Simulation summary

Q: What does r²SCAN+rVV10 give for BiLaLiSb in Cmcm?
A: The ΔEf is -0.79 eV atom⁻¹.

Q: What does r2SCAN meta-GGA give for OsSTi in F4̄3m?
A: The ΔEf is -0.34 eV atom⁻¹.

Task: estimate the vdW-DF-cx result for Te₆TlY₂ in I4/mmm.
Answer: ΔEf -0.88 eV atom⁻¹

Task: estimate the r²SCAN+D4 result for ClSSb in Pna2₁.
Answer: ΔEf -0.67 eV atom⁻¹

Q: What does r²SCAN+rVV10 give for Ba2AuSb2Cl in Pm?
A: The ΔEf is -1.30 eV atom⁻¹.

Task: estimate the r2SCAN meta-GGA result for trigonal Ge₂Sr.
Answer: ΔEf -0.57 eV atom⁻¹

Q: What does r²SCAN+rVV10 give for LiS₂Sb in P4₁2₁2?
A: The ΔEf is -0.78 eV atom⁻¹.

Q: What does r2SCAN meta-GGA give for AgGaAl6 in R-3m?
A: The ΔEf is 0.02 eV atom⁻¹.

Task: estimate the r2SCAN meta-GGA result for Ca4SiO6 in R-3c.
Answer: ΔEf -3.12 eV atom⁻¹

Task: estimate the r²SCAN+rVV10 result for Ni3CdIn2 in P6/mmm.
Answer: ΔEf -0.10 eV atom⁻¹

Task: estimate the r2SCAN meta-GGA result for CuPSSi in Pca2₁.
Answer: ΔEf -0.43 eV atom⁻¹

Task: estimate the r²SCAN+rVV10 result for KTe3 in Amm2.
Answer: ΔEf -0.43 eV atom⁻¹

Task: estimate the r2SCAN meta-GGA result for Al₂IrMg₆ in P6̄2m.
Answer: ΔEf -0.14 eV atom⁻¹

Task: estimate the r²SCAN+rVV10 result for KNaTe₃ in Pmmn.
Answer: ΔEf -0.75 eV atom⁻¹

Q: What does r2SCAN meta-GGA give for Nb₂O₅ in Amm2?
A: The ΔEf is -2.79 eV atom⁻¹.
Experimentally, Nb2O5 (phase not stated) has a formation enthalpy of -1940 kJ/mol, or -2.87 eV/atom (298 K).

Q: What does r²SCAN+rVV10 give for IO₂Ta in Cmcm?
A: The ΔEf is -2.37 eV atom⁻¹.

Task: estimate the optB86b-vdW result for MgCdCl4 in R-3m.
Answer: ΔEf -1.68 eV atom⁻¹

Task: estimate the HSE06 hybrid DFT result for AgCuS₃Zr in Pmma.
Answer: ΔEf -0.98 eV atom⁻¹

Q: What does HSE06 hybrid DFT give for BPO4 in Cm?
A: The ΔEf is -2.39 eV atom⁻¹.

Q: What does r2SCAN meta-GGA give for B₄LuNb in P6/mmm?
A: The ΔEf is -0.87 eV atom⁻¹.

Q: What does r2SCAN meta-GGA give for BaTa2V2O11 in Cm?
A: The ΔEf is -2.99 eV atom⁻¹.

Q: What does r2SCAN meta-GGA give for AsNa₂PZn₂ in P6̄m2?
A: The ΔEf is -0.54 eV atom⁻¹.

Q: What does r2SCAN meta-GGA give for O₆Pb₃Ti in R3?
A: The ΔEf is -1.77 eV atom⁻¹.

Q: What does r2SCAN meta-GGA give for KNaPdTe₂ in Cmc2₁ (no spin)?
A: The ΔEf is -0.83 eV atom⁻¹.

Q: What does r²SCAN+rVV10 give for Cl₃CuK₄ in Pm3̄m?
A: The ΔEf is -1.51 eV atom⁻¹.

Task: estimate the r²SCAN+rVV10 result for Ba₂Cl₆Mg in P6̄2m.
Answer: ΔEf -2.63 eV atom⁻¹

Q: What does r²SCAN+rVV10 give for Cs₂O in P3̄m1?
A: The ΔEf is -1.19 eV atom⁻¹.
Experimentally, Cs2O (R-3m) has a formation enthalpy of -345.9 kJ/mol (298 K, thermochemical tables).

Q: What does r2SCAN meta-GGA give for Nb2FeC in P63/mmc?
A: The ΔEf is -0.19 eV atom⁻¹.

Task: estimate the r2SCAN meta-GGA result for As₈O₁₁ in P1.
Answer: ΔEf -1.17 eV atom⁻¹

Task: estimate the r2SCAN meta-GGA result for InGa5B2O12 in Pmn21.
Answer: ΔEf -2.16 eV atom⁻¹

Task: estimate the r2SCAN meta-GGA result for O₁₁P₂Si₂Zn₂ in P1.
Answer: ΔEf -2.45 eV atom⁻¹

Q: What does r²SCAN+rVV10 give for HgMg₇O₁₈Ta₄ in P3?
A: The ΔEf is -2.94 eV atom⁻¹.